Simulation summary

Within DFT (PBE), PbHgSSe (P3m1, no. 156) is found to have a theoretical minimum direct band gap of 0.417 eV.

Within DFT-LDA, ordered BaZr0.5Ti0.5O3 (P4/mmm, no. 123) is found to have a theoretical minimum direct band gap of 2.333 eV.

In4Ga3AlN8 (Pm) was studied in DFT-LDA, where its theoretical minimum direct band gap equals 0.388 eV.

Within DFT (PBEsol), ordered Cs0.5K0.5Br (R-3m, no. 166) (pressurized to 2 GPa) is found to have a theoretical minimum direct band gap of 4.500 eV.

Within r2SCAN meta-GGA, Na2S (P63/mmc) is found to have a theoretical minimum direct band gap of 2.477 eV.

ordered InGa0.5Al0.5S3 (P-6m2, no. 187) (pressurized to 1 GPa) was studied in HSE06@PBE, where its theoretical minimum direct band gap equals 1.131 eV.

Within HSE06@PBE, 3R-MoSSe (R3m, no. 160) is found to have a theoretical minimum direct band gap of 2.204 eV.

Within GW (G0W0@PBE), hafnium germanate (Cmmm, no. 65) is found to have a theoretical minimum direct band gap of 3.524 eV.

TlInClBr (P4mm, no. 99) was studied in GW (G0W0@PBE) (remark: doubtful: the step to a band edge, which was taken from another method's bands, may not hold here), where its theoretical minimum direct band gap equals 2.840 eV.

Within HSE06@PBE, rhombohedral potassium metaniobate (R3m, no. 160) (+1% [11-20] uniaxial strain) is found to have a theoretical minimum direct band gap of 4.798 eV.

Within GW (G0W0@PBEsol), zinc blende Si0.5Ge0.5 (F-43m, no. 216) (pressurized to 2 GPa) is found to have a theoretical minimum direct band gap of 3.086 eV.

Within PW91, ordered In0.5Ga1.5O3 (Cm, no. 8) (+2.25% [010] uniaxial strain) is found to have a theoretical minimum direct band gap of 1.569 eV. In the lab, In0.5Ga1.5O3 (alloy, monoclinic beta-Ga2O3 type (dominant), C2/m) shows a band gap of 4.55 eV (film).

Within HSE03, ordered Al0.5In0.5GaO3 (R3, no. 146) is found to have a theoretical minimum direct band gap of 3.869 eV.

HfSiO4 (P21/c) was studied in PBEsol+U, where its theoretical minimum direct band gap equals 3.014 eV.

Within HSE06@PBE, ordered In0.25Ga0.625Al0.125N (P3m1, no. 156) is found to have a theoretical minimum direct band gap of 1.565 eV.

Within r2SCAN meta-GGA, TaNbO5 (Pm) is found to have a theoretical minimum direct band gap of 2.896 eV.